Ca2HgNP (P4/mmm) / PET-OMAD-S (machine-learned potential) / lowest zone-centre optic mode frequency (negative when imaginary): -71.92 cm^-1
trigonal Hf₂Ta₃MoC₆ (hafnium tantalum molybdenum carbide) (P-3m1) / r2SCAN / mean atomic volume: 11.4 A^3/atom
trigonal CaInAlGe₂ (calcium indium aluminum germanide) (P3m1) / PET-OMAD-S (machine-learned potential) / formation energy from the elements: -0.32 eV atom⁻¹
monoclinic SrHfO₃ (strontium hafnium oxide) (C2/m) / PBE0+SOC / calculated direct gap Eg,dir: 6.016 eV; vs measured: SrHfO3 (Pnma): band gap = 6.1 eV (film, spectroscopic ellipsometry)
monoclinic ordered K₀.₅Rb₀.₅AlSe₂ (Pm), constrained to the KRbAl₂S₄ lattice / r2SCAN (remark: without LO-TO splitting) / highest phonon wavenumber at q = 0 (without LO–TO splitting): 482 cm^-1
monoclinic NiAl₂S₄ (nickel aluminum sulfide) (C2/m), constrained to the NiGa₂S₄ lattice / LDA / net magnetization: 0.00 μ_B/atom
monoclinic InGaAl₄N₃P₃ (Cm) / PET-MAD-S 1.6 (machine-learned potential) / formation energy from the elements: -0.72 eV atom⁻¹
orthorhombic Cd₃PbTe₄ (cadmium lead telluride) (Pmm2) / r2SCAN+rVV10 (remark: doubtful) / effective mass of electrons: 0.26 m_0
HfTi5C3N3 (P4mm) / PBEsol / compression modulus: 275 GPa
tetragonal Hf-Ni-Al compound Hf₄NiAl (I422) / HSE06 / mean atomic volume: 19.1 A^3/atom
cubic ordered Si₀.₃₇₅Ge₀.₆₂₅ (P-43m) / PET-OMat-S (machine-learned potential) / formation energy from the elements: 0.02 eV atom⁻¹
trigonal PtZrSe₃Te (P3m1), constrained to the HfZrSe₃Te lattice / HSE06 / average DOS within approximately ±0.2 eV of the Fermi level: 0.078 states/eV per atom
L21 TiFe₂Al / PET-OMat-S (machine-learned potential) / formation energy from the elements: -0.45 eV atom⁻¹
trigonal CaAl₂Ge₂ (calcium aluminum germanide) (P-3m1), constrained to the YAl₂Ge₂ lattice / r2SCAN / mean nearest-neighbour (NN) spacing: 2.635 Å / mean distance d_avg of the 6 nearest atoms from the Ca site: 2.976 Å
SrAg (R-3m) / r2SCAN / mean atomic volume: 36.7 A^3/atom; vs measured: SrAg (Pnma): volume = 31.64 Å³/atom (diffraction)
tetragonal HfRh₄Zn₂Si (hafnium rhodium zinc silicide) (P4/mmm) / HSE06 / compression modulus: 215 GPa